monoclinic Ba-Mg-In compound Ba2Mg6In (space group C2/m, no. 12) / DFT-PBEsol / bulk modulus K: 28 GPa
cubic Y-Rh compound YRh7 (space group Fm-3m, no. 225), ruthenium at the rhodium position (next to 12 Rh), site fraction 1/28 / DFT (r2SCAN) / energy of substitution: 0.07 eV
monoclinic In6NSb2PAs2 (space group Cm, no. 8) / MS-PBEl (remark: doubtful: it includes the strain energy of another functional's geometry) / formation energy: 0.00 eV atom⁻¹
rhombohedral hafnium zirconium titanium nitride HfZr3Ti4N8 (space group R3m, no. 160), vanadium at the titanium position (site 3 of 4), doped with 25% vanadium / r²SCAN+D3(BJ)-ATM+SOC / electronic density of states near the Fermi level (within about 0.4 eV): 0.442 states/eV per atom
rhombohedral In3Ga2PSb4 (space group R3m, no. 160), bismuth at the antimony position (site 2 of 4), site fraction 1/16 / DFT (r2SCAN) / unit-cell parameter a: 4.440 angstrom / c-axis length: 54.59 angstrom / average bond length at the dopant site (4 nearest neighbors): 2.787 angstrom / volume change per atom: 0.514 %
alpha-TeO2 (space group P41212, no. 92), hydrogen at the oxygen position, site fraction 1/16 / DD-r²SCANH (remark: doubtful) / calculated width of the largest electronic gap close to EF: 1.933 eV; vs lab value: undoped TeO2 (P43212): band gap 3.69 eV (powder, 295 K, diffuse reflectance)
monoclinic Sn2SeSO10 (space group C2, no. 5) / WC / energy of mixing ΔE_mix (reference states: SnSO5 and SnSeO5, both in space group C2/c): 4.328 meV/atom
RuNiCuAl2 (space group I4mm), (110) surface, 8.4 Å film / DFT (r2SCAN) / average distance from each atom to its closest neighbor: 2.457 angstrom / height difference between the highest and lowest nuclei in the film: 6.403 angstrom / shortest interatomic distance: 2.357 angstrom
cubic Zr-Cu-Ga compound ZrCu2Ga (110) surface (space group Fm-3m, no. 225), 6.5 Å thick layer / rev-vdW-DF2 (remark: doubtful: it includes the strain energy of another functional's geometry) / surface energy σ: 1.75 J m-2
monoclinic Cd7HgS7Se (space group Cm, no. 8) / hybrid DFT (HSE06) / calculated width of the largest electronic gap close to EF: 1.816 eV / calculated energy of the lowest unoccupied state relative to the highest occupied state: 1.816 eV
triclinic Ga8N3P3Sb2 (space group P1, no. 1), silicon at the nitrogen position (site 3 of 3), site fraction 1/6 / HSE03 / electronic density of states near the Fermi level (within about 0.4 eV): 0.081 states/eV per atom
ZrB2 (space group P-3m1), Ni substituting for Zr, 1 in 18 / DFT (r2SCAN) / energy of substitution: 4.86 eV
triclinic Ca-Ga compound CaGa4 (space group P-1, no. 2) / MS-PBEl / electronic density of states near the Fermi level (within about 0.4 eV): 0.222 states/eV per atom
Cr2AuSe4 (space group Fd-3m) / DFT-PBEsol / unit-cell parameter a: 10.47 angstrom
tetragonal Sr2LaCoMnO7 (space group I4mm, no. 107), neutral strontium vacancy (9-fold site), cell size N_atoms = 48 / DFT-PBEsol (remark: doubtful) / spin polarisation in the vicinity of the Fermi level: -31.38 % / total spin magnetic moment of the cell: 16.55 μ_B
trigonal Sr-Mg-Au-Zn compound SrMgAu2Zn2 (11-20) surface (space group P-3m1, no. 164), 6.7 Å thick layer / DFT-PBEsol / electronic density of states near the Fermi level (within about 0.2 eV): 0.547 states/eV per atom
tetragonal BaPd2GeAs (space group I4/mmm, no. 139) / DFT-PBEsol / cell volume per atom: 20.3 Å^3/atom
rhombohedral magnesium cadmium sulfide MgCd5S6 (space group R3, no. 146) / hybrid DFT (HSE06) / calculated width of the largest electronic gap close to EF: 2.518 eV / calculated energy of the lowest unoccupied state relative to the highest occupied state: 2.518 eV
monoclinic MgPb3S3Se (010) surface (space group Cm, no. 8), 4.1 Å thick layer / hybrid DFT (HSE06) / average distance from each atom to its closest neighbor: 2.598 angstrom / height difference between the highest and lowest nuclei in the film: 2.772 angstrom / shortest interatomic distance: 2.486 angstrom
monoclinic magnesium manganese fluoride MgMnF4 (010) surface (space group C2/c, no. 15), 10.8 Å thick layer / DFT (r2SCAN) / surface energy σ: 0.46 J m-2
monoclinic Ti-Al compound TiAl6 (space group C2/m, no. 12) / DFT (r2SCAN) / calculated Eg: 0.00 eV
cubic Sc-Ti-Ir-Ni compound ScTiIrNi (110) surface (space group F-43m, no. 216), 8.8 Å thick layer / rev-vdW-DF2 (remark: doubtful: it includes the strain energy of another functional's geometry) / surface energy σ: 1.69 J m-2
hexagonal La-Ag-Al compound LaAg2Al3 (space group P6/mmm, no. 191), neutral interstitial aluminum, 36-atom supercell, referenced to the pure elements / TM (remark: doubtful: it includes the strain energy of another functional's geometry) / energy of formation: 1.68 eV
monoclinic RhSeI (space group P21/m, no. 11), freestanding sheet, number of layers: 2 / r²SCAN+D3(BJ) / ionization potential (IP): 5.33 eV